First-principles data

TiGe in R-3m; DFT (LDA); ΔE_f: -0.39 eV/atom
FeRu in Pm-3m, (001)-plane biaxial strain: -1%; DFT-PBEsol; ρ: 10.44 g/cm^3; average distance from each atom to its closest neighbor: 2.531 angstrom; distance from ruthenium to the closest atom in its first coordination shell: 2.531 angstrom; distance from ruthenium to the furthest atom in its first coordination sphere: 2.531 angstrom; strain perpendicular to the (001) plane: 2.116 %
Fe3Co3Pt2 in Pmmm; optB88-vdW; ΔE_f: -0.10 eV/atom
Cd2GeZnSe4 in Amm2, at 6 GPa; DFT-PBEsol; calculated VBM–CBM gap: 0.00 eV
Al2SeS in P-6m2; PET-OMAD-S+D3(BJ) (machine-learned potential); G_H: 23.04 GPa; E_VRH: 57.60 GPa; elastic tensor component C11: 100.6 GPa; elastic tensor component C12: 31.80 GPa; elastic tensor component C13: 13.34 GPa; elastic tensor component C33: 52.09 GPa
Ni3Ag3Sn2 in Pm, (001)-plane biaxial strain: +3.6%; DFT-PBE; density of states within about 0.2 eV of the Fermi energy: 0.473 states/eV per atom; ΔE vs. the undeformed cell: 14.77 meV/atom; half-trace of the in-plane stress tensor (compression negative): 3.797 GPa
Ni4AlAs3 in P-3m1, ordered P-3m1 structure with 12% unlike-atom pairs; DFT-PBE (remark: doubtful: it includes the strain energy of another functional's geometry); ΔE_f: -0.30 eV/atom
TaWMoN3 in P-6m2; PET-OMAD-S (machine-learned potential); G_H: 146.5 GPa; E_VRH: 383.9 GPa; elastic tensor component C11: 534.2 GPa; elastic tensor component C12: 202.7 GPa; elastic tensor component C13: 237.0 GPa; elastic tensor component C33: 620.6 GPa
CsBa2PI2 in P-6m2, sheared by +3.38% between the [0001] and [11-20] axes; DFT (LDA); hole conductivity effective mass (directional harmonic mean): 2.319 m_e; ΔE vs. the undeformed cell: 2.341 meV/atom; τ_shear: 0.544 GPa
Si6C5Ge in Cm, +2.4% biaxial strain in the (001) plane; DFT-PBE; distance from germanium to the furthest atom in its first coordination sphere: 2.292 angstrom; strain perpendicular to the (001) plane: -0.897 %
Al (aluminium); r2SCAN+D3(BJ); density of states within about 0.2 eV of the Fermi energy: 0.341 states/eV per atom; average Fermi velocity: 15.43 10⁵ m/s; G_H: 49.58 GPa; E_VRH: 127.2 GPa; elastic tensor component C11: 154.2 GPa; elastic tensor component C12: 69.16 GPa; vs experimental value: shear modulus = 26.2 GPa (fcc), Young's modulus = 70 GPa (bulk), C11 = 108 GPa (fcc), C12 = 62.2 GPa (single crystal, 293 K, isothermal)
Sr2ZrRuO6 in C2/m; DFT-PBEsol; net spin moment: 0.20 μB per atom
BaCaSb4O12 in P-31m; DFT-r2SCAN (remark: doubtful: it includes the strain energy of another functional's geometry); ΔE_f: -2.13 eV/atom
Al4GaN5 in R3m, (0001)-plane biaxial strain: +0.8%; DFT-PBEsol; conduction-band effective mass: 0.38 m_e
Sr2NbSnO6 in P4/m; DFT-PBEsol; ρ: 5.951 g/cm^3; average distance from each atom to its closest neighbor: 2.132 angstrom; a-axis lattice constant: 5.720 angstrom; lattice parameter c: 4.118 angstrom; average nearest-neighbor distance at the 6-coordinate Nb site: 2.018 angstrom
WMoS4 in Pm; HSE06@PBE; calculated E_g (direct): 2.093 eV; vs experimental value: WMoS4 (alloy, P63/mmc): smallest direct gap = 1.85 eV (photoluminescence)
Mg2SSe in P4/mmm; MACE-MPA-0 (machine-learned potential) (remark: without LO-TO splitting); ω_max(Γ): 254 cm^-1
YGa3 in Pm-3m; DFT-r2SCAN; ΔE_f: -0.55 eV/atom
Ag3AsO3 in R3c, (0001)-plane biaxial strain: +2%; DFT-PBEsol; a-axis lattice constant: 8.164 angstrom; lattice parameter c: 10.20 angstrom; ρ: 7.556 g/cm^3; average distance from each atom to its closest neighbor: 1.976 angstrom; distance from silver to the closest atom in its first coordination shell: 2.233 angstrom; distance from silver to the furthest atom in its first coordination sphere: 2.574 angstrom
BePdF6 in R-3; SevenNet-l3i5 (machine-learned potential); volume per atom: 10.5 Å^3/atom
K3In3Bi2 in P-6m2; PET-OMat-S (machine-learned potential); elastic tensor component C11: 18.36 GPa; elastic tensor component C12: 28.35 GPa; elastic tensor component C13: 10.93 GPa; elastic tensor component C33: 27.33 GPa; elastic tensor component C44: 3.85 GPa
GaVO4 (gallium orthovanadate) in Cmmm, in the AlVO4 lattice; AM05; conduction-band effective mass: 0.72 m_e
rock-salt SrSe in Fm-3m, at 8 GPa; PBEsol+D3(BJ); calculated E_g (direct): 2.231 eV; vs experimental value: SrSe (NaCl type, Fm-3m) at ambient pressure: smallest direct gap = 4.47 eV (single crystal, 2 K, direct gap at X point)
NbWN2Cl2 in Cm, -2.4% biaxial strain in the (100) plane; PBE+D3(BJ); volume per atom: 14.3 Å^3/atom